According to r2SCAN meta-GGA, YScPa2O8 (P-42m) has a crystal density of 8.02 g/cm^3, an energy above the convex hull of competing phases of 13 meV/atom and a cohesive energy (E_coh) of 7.58 eV/atom.
At the r2SCAN+rVV10 level, monoclinic MoThHgSe6 (Pc, #7) shows a magnetization M of 0.0 Bohr magnetons per atom.
Experiment gives FePO4 (Pnma) an ordered moment of 4.15 μB (for Fe, at 2 K, by neutron diffraction, on a powder). At the r2SCAN+U level, FePO4-II shows a largest atom-resolved magnetic moment of 3.98 μ_B, a volume magnetization μ0M of 0.00 T and an energy by which FM order is favored over the best competing order of -23 meV per magnetic atom.
According to r2SCAN meta-GGA, Pd5Ge (C2/m) has a magnetization M of 0.0 Bohr magnetons per atom.
According to r2SCAN+rVV10, monoclinic Pd3RuP5 (P21/c, #14) has an atomic volume of 16 Å³ per atom.
According to r2SCAN meta-GGA, triclinic Au5Ge3F (P1, #1) has an atomic volume of 19 Å³ per atom.
At the r2SCAN+rVV10 level, trigonal TiZrZn2Te6 (P-3m1, #164) shows an E_f of -0.7 eV/atom.
At the r2SCAN+rVV10 level, monoclinic VSnYS5 (P21/m, #11) shows an atomic volume of 21 Å³ per atom.